SevenNet-l3i5 (machine-learned potential) predicts that GeMn2SiSr [Cmcm] (remark: doubtful: it relaxed to a cell whose proportions differ from the given one's by over 8%) has a ΔH_f of -0.35 eV/atom.

r²SCAN+rVV10 predicts that CrRh20V3 [Fmm2] has a ΔH_f of -0.20 eV/atom.

DFT-r2SCAN predicts that Ga2Al2PSbAs2 [Pm] has a ΔH_f of -0.45 eV/atom.

DFT-HSE06 gives rocksalt CeO (remark: doubtful: it includes the strain energy of another functional's geometry) a ΔH_f of -2.92 eV/atom.

DFT-PBEsol predicts that RbCl3 [R-3m] has a ΔH_f of -1.08 eV/atom.

DFT (LDA) gives PdV [P4/mmm] (remark: doubtful: it includes the strain energy of another functional's geometry) a ΔH_f of -0.22 eV/atom.

RPA@r²SCAN gives Ti3Si [Pm-3n] a ΔH_f of -0.37 eV/atom.

PET-OMat-S (machine-learned potential) gives Ni5Pt3Sn8 [C2/m] a ΔH_f of -0.37 eV/atom.

DFT-PBEsol predicts that ordered Zr0.6Ti0.4O [C2/m] has a ΔH_f of -2.62 eV/atom.

DFT (LDA) predicts that KPZn [P-6m2] (remark: doubtful: it includes the strain energy of another functional's geometry) has a ΔH_f of -0.46 eV/atom.

DFT (LDA) gives Cs2Hg3Sn2S8 [P-1] (remark: doubtful: it includes the strain energy of another functional's geometry) a ΔH_f of -0.62 eV/atom.

PET-OMat-S (machine-learned potential) gives V4Pd4Ag3Au [C2] a ΔH_f of -0.01 eV/atom.

PET-OMAD-S (machine-learned potential) predicts that Ba2HfSe4 [I4/mmm] has a ΔH_f of -1.74 eV/atom.

DFT-r2SCAN gives Co6Nb6Ta [R-3m] a ΔH_f of -0.11 eV/atom.

DFT-r2SCAN predicts that CaO3Sn [R-3] has a ΔH_f of -2.52 eV/atom.

DFT-HSE06 gives AgCoY4 [C2/c] (remark: doubtful: it includes the strain energy of another functional's geometry) a ΔH_f of -0.08 eV/atom.

DFT-PBEsol predicts that BeHgZn3Te5 [Imm2] has a ΔH_f of -0.30 eV/atom.

DFT-HSE06 predicts that AlAu2Ca2 [C2/c] (remark: doubtful: it includes the strain energy of another functional's geometry) has a ΔH_f of -0.67 eV/atom.

PET-OMAD-S (machine-learned potential) predicts that AlCaCuZn [R3m] has a ΔH_f of -0.24 eV/atom.

DFT-PBEsol gives BaO3Pd [P63mc] a ΔH_f of -1.60 eV/atom.

WC predicts that TaVCo [Ima2] (remark: doubtful: it includes the strain energy of another functional's geometry) has a ΔH_f of -0.17 eV/atom.

SevenNet-0 (machine-learned potential) gives CoMn2V3 [P4/mmm] a ΔH_f of -0.23 eV/atom.

PET-OMat-S (machine-learned potential) gives NbNi3 [P63/mmc] a ΔH_f of -0.27 eV/atom. Experimentally, NbNi3 (Pmmn) has a formation enthalpy of -130 kJ/mol (give or take 0.049, by calorimetry).

TM predicts that Fe2PdPtTe8 [C2/m] (remark: doubtful: it includes the strain energy of another functional's geometry) has a ΔH_f of -0.23 eV/atom.

mBEEF predicts that TiTaMo2 [P4mm] (remark: doubtful: it includes the strain energy of another functional's geometry) has a ΔH_f of -0.08 eV/atom.

mBEEF gives KO3Ru [R-3m] (remark: doubtful: it includes the strain energy of another functional's geometry) a ΔH_f of -1.41 eV/atom.

DFT-PBEsol gives GeS2Sc6Te3 [C2] a ΔH_f of -1.40 eV/atom.

DFT-HSE06 predicts that Si4Ti3Zr2 [P21/c] (remark: doubtful: it includes the strain energy of another functional's geometry) has a ΔH_f of -1.01 eV/atom.

DFT (LDA) predicts that Pt3S7SeSn [Cm] (remark: doubtful: it includes the strain energy of another functional's geometry) has a ΔH_f of -0.50 eV/atom.

mBEEF gives CaCrMoO6 [Cm] (remark: doubtful: it includes the strain energy of another functional's geometry) a ΔH_f of -2.41 eV/atom.

rVV10 gives Y2Sc3GaN6 [C2/m] (remark: doubtful: it includes the strain energy of another functional's geometry) a ΔH_f of -1.55 eV/atom.

MS0 predicts that Ga8Te3Se5 [P3m1] (remark: doubtful: it includes the strain energy of another functional's geometry) has a ΔH_f of -0.46 eV/atom.